Calculated properties

KAsN2 (Fd-3m) by PBEsol => conduction-band effective mass 0.24 m0
Ba5Hf4Se13 (I4/mmm) by r2SCAN => conduction-band effective mass 0.25 m0
ordered Mg0.5Hg0.25Cd0.25Te (P3m1) by LDA (VWN) => conduction-band effective mass 0.05 m0
Li3NbO4 (P2/c) by HSE06 => conduction-band effective mass 1.54 m0
ScOI (scandium oxyiodide) (Pmmn) by PBEsol => conduction-band effective mass 1.30 m0
HfGeSi2O8 (Pm) by r2SCAN => conduction-band effective mass 0.65 m0
C30H18 (P21/c), at 4 GPa by SCC-DFTB+LJ (tight binding) (remark: doubtful) => conduction-band effective mass 3.82 m0
HgPb4S3Se2 (I4/mmm) by MGGAC => conduction-band effective mass 0.28 m0
hexagonal diamond silicon by mBJ => conduction-band effective mass 0.30 m0 [measured: Si (Fd-3m): electron mass = 0.26 mₑ (a conductivity mass)]
BaCdTiSe4 (P21/m), cell parameters taken from BaSrTiSe4 by r2SCAN (remark: doubtful: a control may not isolate what it is meant to, or may not be quite as described) => conduction-band effective mass 1.02 m0
Li2ThBi2 (P-3m1), at 3 GPa by r²SCAN+rVV10 => conduction-band effective mass 0.36 m0
Y2S2Se (C2/m) by r2SCAN => conduction-band effective mass 0.48 m0
BaSi7P10 (P1) by PBEsol => conduction-band effective mass 0.33 m0
LiNb13O33 (C2/m), strained +0.75% in shear between [100] and [010] by HSE06 (remark: doubtful: the cells may differ in a second way, such as a distortion that only some of them made, so their differences needn't come from the stated change) => conduction-band effective mass 0.84 m0
Sn3As4 (P-43m), at 3 GPa by r2SCAN => conduction-band effective mass 0.27 m0
C6H8Br4Hg2N2 (P-1) by r²SCAN+D3(BJ) => conduction-band effective mass 1.40 m0